First-principles data

ZrSiO4 (I41/amd) by HSE06@PBE => computed lowest direct band-gap energy E_dir 7.429 eV
Ga2TeSe (#164), free-standing 2D crystal, 1-layer-thick film by r²SCAN+D3(BJ) => computed lowest direct band-gap energy E_dir 1.724 eV [expt.: GaTe0.5Se0.5 (alloy, monoclinic, C2/m): band gap = 1.8 eV (nanostructure, photoluminescence)]
In2Te5 (#36), free-standing 2D crystal, 2-layer-thick film by PBE0@PBE => computed lowest direct band-gap energy E_dir 2.373 eV
Si3GeSn2 (100) surface (#44), hydrogen-terminated film, 4.1 Å thick by GLLB-SC => computed lowest direct band-gap energy E_dir 2.280 eV
GaScN2 (11-20) surface (#160), thickness t = 8.3 Å by PBE => computed lowest direct band-gap energy E_dir 1.641 eV
Al2PAs (R3m), (11-20) surface, 4.0 Å film by PBE+D3 => computed lowest direct band-gap energy E_dir 2.204 eV
Ba2TiO4 (001) surface (#139), thickness t = 20.2 Å by r2SCAN => computed lowest direct band-gap energy E_dir 2.300 eV
4H-ZnS by PBEsol+D3 => computed lowest direct band-gap energy E_dir 2.200 eV [expt.: band gap = 3.85 eV (4H)]
rock-salt GaN (001) surface, thickness t = 6.4 Å by HSE06 => computed lowest direct band-gap energy E_dir 2.276 eV [expt.: bulk GaN (hexagonal, P63mc): band gap = 3.44 eV (298 K)]
rutile (TiO2) by HSE06 => computed lowest direct band-gap energy E_dir 3.330 eV [expt.: smallest direct gap = 3.2 eV (rutile)]
Ga6TeSe3S2 (#8) by HSE06@PBE => computed lowest direct band-gap energy E_dir 1.598 eV
InAl4P3As2 (100) surface (#44), thickness t = 4.0 Å by PBEsol => computed lowest direct band-gap energy E_dir 1.838 eV